Simulation summary

crystal, space group, system, functional, remark, result, measured
Ru2GeSi, P21, "+2.4% biaxial strain in the (010) plane, other dimensions held", DFT (PBEsol), doubtful: the gap is so narrow that the bands may be crossed or inverted, theoretical Eg 0.07 eV, "unstrained RuSi0.5Ge0.5 (alloy, P213): band gap = 0.2 eV (electrical transport)"
Ti2Sb, P63/mmc, -, SCAN, -, volume per atom 17.9 Å³/atom, -
hexagonal Al5Cr, No. 189, -, hybrid DFT (HSE06), -, max. atomic spin moment ms 3.227 Bohr magnetons, -
rhombohedral SnGeSeTe, No. 160, +1% biaxial strain in the (10-10) plane, mBEEF, -, strain-induced change in total energy 0.828 meV per atom; average in-plane stress (tensile positive) 0.620 GPa, -
cubic PbH4, No. 217, -, HSE06+BSE, -, lowest direct exciton binding energy 0.990 eV; lowest bright exciton energy 4.860 eV; n(589 nm) with excitonic effects 1.905, -
orthorhombic Ni2Co3Fe3, No. 69, on the lattice of Fe3Co3Pd2, DFT (PBEsol), -, total magnetic moment per atom 1.76 Bohr magnetons per atom, -
Sc2GaSb, Cmcm, -2.4% uniaxial strain along [001], hybrid DFT (HSE06), -, density of states within about 0.2 eV of the Fermi energy 0.341 states/eV per atom, -
rhombohedral CrNb3N4, No. 166, -, DFT (LDA), doubtful, density of states within about 0.2 eV of the Fermi energy 0.513 states/eV per atom; max. atomic spin moment ms 1.781 Bohr magnetons, -